Calculated properties

With TASK, we obtain for GeSb2Se4 in R-3m (-1.5% uniaxial strain along [0001]) a computed electronic band gap of 0.57 eV.

With WC, we obtain for InAg4Sn in C2/m (on the lattice of AuAg4Sn) a mean density of states in a window of roughly ±0.2 eV centred on E_F of 0.293 states/eV per atom.

Calculations on AgGaGe5 in P4/mmm with LAK yield a computed electronic band gap of 0.00 eV.

With PET-MAD-S 1.6 (machine-learned potential), we obtain for CaAu2Si in R-3m a volume of 21.0 A^3/atom.

Calculations on MoRu in Pmma (on the lattice of MoPt) with DFT-PBEsol yield a mean density of states in a window of roughly ±0.2 eV centred on E_F of 1.339 states/eV per atom.

Calculations on AgMn2TlTe4 in I-42m with DFT-PBEsol (remark: without LO-TO splitting) yield a highest optical phonon frequency at Γ of 202 1/cm.

With PET-MAD-S 1.6 (machine-learned potential), we obtain for Ga6P3As2Sb in P3m1 an E_f of -0.40 eV atom⁻¹.

With SCAN, we obtain for sulvanite-type copper vanadium telluride in P-43m an E_f of -0.28 eV atom⁻¹.

Calculations on RuTiAl in I4mm (shear strain of +4.5% between the [110] and [001] directions) with SevenNet-l3i5 (machine-learned potential) yield a ΔE vs. the undeformed cell of 3.620 meV/atom and a shear stress of 1.921 GPa.

With DFT-HSE06, we obtain for Zn2Co2N in P4/mmm a computed electronic band gap of 0.00 eV.

With DFT-r2SCAN, we obtain for CsKPdI3Cl in Pm (remark: doubtful) a reciprocal of the direction-averaged inverse hole effective mass of 1.965 mₑ.

With DFT-HSE06, we obtain for Mg2YIn5O2 in I4/mmm an E_f of -0.49 eV atom⁻¹.

Calculations on tantalum phosphide in I41md ([001] axis strained uniaxially by -1.2%) with DFT-PBEsol (remark: without LO-TO splitting) yield a highest optical phonon frequency at Γ of 413 1/cm. As measured, unstrained TaP (I41md) has a highest zone-centre phonon of 411 cm⁻¹ (single crystal, Raman at room temperature).

With optB86b-vdW, we obtain for Sr2Ga2Al in Immm (remark: doubtful: it includes the strain energy of another functional's geometry) an E_f of -0.38 eV atom⁻¹.

With DFT-r2SCAN, we obtain for LuCoSi in P4/nmm an E_f of -0.73 eV atom⁻¹.

Calculations on KTaF6 in Fm-3m (on the lattice of RbTaF6) with DFT-PBEsol yield a lowest zone-center optical phonon frequency (negative if imaginary) of 36.64 1/cm, a ⟨ε_∞⟩ of 1.668, a static refractive index n(0) averaged over directions of 1.292 and a birefringence Δn (n_e − n_o) of 0.000.

Calculations on CuMoF6 in R-3 with SevenNet-0 (machine-learned potential) (remark: doubtful: it relaxed to a cell whose proportions differ from the given one's by over 8%) yield a lowest zone-center optical phonon frequency (negative if imaginary) of -107.0 1/cm.

With DFT-HSE06, we obtain for Mo2RuCu in P4mm a computed electronic band gap of 0.00 eV.

With AM05, we obtain for Ti2NiPd2 in Cm (remark: doubtful: it includes the strain energy of another functional's geometry) an enthalpy of mixing ΔH_mix from the C2/m end members Ti2Ni3 and Ti2Pd3 of 22.18 meV/atom.

Calculations on Pb2HgS3 in C2/m with DFT-HSE06 yield a unit cell dimension a of 12.49 Å, a cell parameter along the b axis of 6.052 Å, a lattice constant c of 4.247 Å, a ρ of 7.569 g cm⁻³, a mean nearest-neighbour (NN) spacing of 2.578 Å and a lattice parameter β (conventional cell) of 103.6 degrees.

Calculations on Mg2HgZn5Se8 in P3m1 with SevenNet-0 (machine-learned potential) yield a lowest zone-center optical phonon frequency (negative if imaginary) of 15.13 1/cm.

With rVV10, we obtain for ScNi6P4 in P-6m2 a mean density of states in a window of roughly ±0.4 eV centred on E_F of 0.591 states/eV per atom.

With DFT-PBEsol, we obtain for MgZnY4Sc2N2 in I4/mmm a mean density of states in a window of roughly ±0.4 eV centred on E_F of 0.703 states/eV per atom, a G_H of 60.38 GPa, an E_Hill of 147.3 GPa, a highest Γ-point phonon frequency of the simulation cell of 495.8 1/cm, a Poisson's ratio (Voigt–Reuss–Hill average) of 0.220 and an aggregate compressional wave velocity V_P of 6.024 km s⁻¹.

With HSE06+D3(BJ), we obtain for Hf2PtS5Se in P3m1 ([1-100] axis strained uniaxially by -1%) a volume of 20.2 A^3/atom.